Simulation summary

Within mBEEF, P4TaVW2 (No. 187) is found to have a volume of 14.2 Å³ per atom. Within MACE-MPA-0 (machine-learned potential), TaVN (P31m) is found to have a shear modulus (Hill average) of 89.21 GPa, a Young's modulus (Hill average) of 239.2 GPa, an elastic constant C11 of 361.2 GPa, an elastic constant C12 of 182.9 GPa, an elastic constant C13 of 191.1 GPa and an elastic constant C33 of 401.4 GPa. Within DFT-r2SCAN, Au2InSbSn2 (No. 115) is found to have a calculated band gap of 0.00 eV. Within DFT-HSE06, rutile tin dioxide is found to have a lattice constant a of 4.755 Å, a lattice constant c of 3.188 Å, a density of 6.942 g/cm³, a mean distance to the nearest neighbour of 2.059 Å, a shortest distance from Sn to its first shell of neighbours of 2.059 Å and a longest distance from Sn to its first shell of neighbours of 2.060 Å. In experiments on it, a = 4.738, c = 3.187 Å (tetragonal) and the density is 6.99 g/cm³ (cassiterite, gem-quality mineral). GdYIr3Ga (R3m) was studied in DFT-PBEsol, where its volume equals 17.6 Å³ per atom. Within PET-OMAD-S (machine-learned potential), Cu2S2Se2SnZn (No. 113) (2/2 SL) is found to have a bulk modulus of 69 GPa. Pd2In3 (P-3m1) (-0.8% biaxial strain in the (0001) plane) was studied in DFT-PBEsol (remark: doubtful: the k-mesh, or the interpolation on it, may be too coarse; without LO-TO splitting), where its top optical phonon equals 183 cm⁻¹. Within DFT-PBEsol, Mo5Nb (No. 65) (remark: without LO-TO splitting) is found to have a top optical phonon of 271 cm⁻¹. Within DFT-r2SCAN, Ag2KSb (No. 225) is found to have a lowest optical phonon at the zone centre (negative if imaginary) of 22.92 cm⁻¹. Within MACE-MPA-0+D3(BJ) (machine-learned potential), hafnium trisulfide (HfS3) (No. 11) (strained +5.4% in shear between [100] and [010]) (remark: without LO-TO splitting) is found to have a top optical phonon of 482 cm⁻¹. Experimentally, unstrained HfS3 (monoclinic P2_1/m, P21/m) has a highest zone-centre phonon of 524 cm⁻¹ (single crystal, 300 K, Raman). Within DFT-HSE06, Ba3Sb4Zn2 (No. 12) is found to have a bulk modulus of 34 GPa. silicon carbide (SiC) (No. 44) (at 15 gigapascals) was studied in PET-MAD-S 1.6 (machine-learned potential) (remark: without LO-TO splitting), where its top optical phonon equals 991 cm⁻¹. Experimentally, SiC (3-layer polytype, F-43m) at ambient pressure has a highest zone-centre phonon of 795 cm⁻¹ (Raman). Cs2Li2Cd2Te3Se (C2) was studied in DFT-PBEsol, where its lowest optical phonon at the zone centre (negative if imaginary) equals 40.46 cm⁻¹, its mean electronic relative permittivity equals 5.949 and its long-wavelength refractive index (mean over directions) equals 2.439. RbAg2CuS2 (I4/mmm) was studied in optB88-vdW (remark: doubtful: the gap is so narrow that the bands may be inverted), where its mean electron mass equals 0.20 electron masses. Within HISS, InGa2NAs2 (Cm) is found to have a calculated band gap of 0.00 eV. tin(II) bromide (SnBr2) (No. 12) (uniaxial strain ε = +1.5% along [100]) was studied in rSCAN, where its calculated band gap equals 2.08 eV. In experiments on unstrained SnBr2 (Pnma), the band gap is 3.4 eV (powder, 300 K, diffuse reflectance). Al2O6W (No. 162) (biaxial ε∥ = -3.6%, (0001) plane) was studied in AM05, where its mean electronic relative permittivity equals 5.267, its long-wavelength refractive index (mean over directions) equals 2.295 and its birefringence (extraordinary less ordinary index) equals 0.257. MoNiRu2 (No. 187) was studied in DFT-r2SCAN, where its calculated band gap equals 0.00 eV. Al2C4Mo3Nb3 (No. 156) was studied in PET-MAD-S 1.6 (machine-learned potential), where its lowest optical phonon at the zone centre (negative if imaginary) equals 62.50 cm⁻¹. Ge2NbTa2 (No. 127) was studied in DFT-r2SCAN, where its elastic constant C33 equals 288.1 GPa, its elastic constant C44 equals 124.8 GPa, its Poisson's ratio (Hill average) equals 0.295, its longitudinal speed of sound in a polycrystal equals 5.190 km/s, its transverse speed of sound in a polycrystal equals 2.800 km/s and its elastic Debye temperature equals 364.9 K. Within DFT (LDA), FH3La4Se2Te2 (No. 8) (remark: doubtful: it includes the strain energy of another functional's geometry) is found to have an energy of formation of -1.86 eV per atom. Within PET-MAD-S 1.6 (machine-learned potential), SiSn9 (No. 160) (biaxial ε∥ = +2%, (0001) plane) (remark: without LO-TO splitting) is found to have a top optical phonon of 309 cm⁻¹. Within DFT-PBEsol, antifluorite distrontium silicide (biaxial ε∥ = -1.6%, (001) plane) is found to have a volume of 34.7 Å³ per atom. As measured, unstrained Sr2Si (Pnma) has a volume of 33.35 Å³/atom (diffraction). Within optB88-vdW, Ag2AuBaPt (No. 107) is found to have a volume of 23.9 Å³ per atom.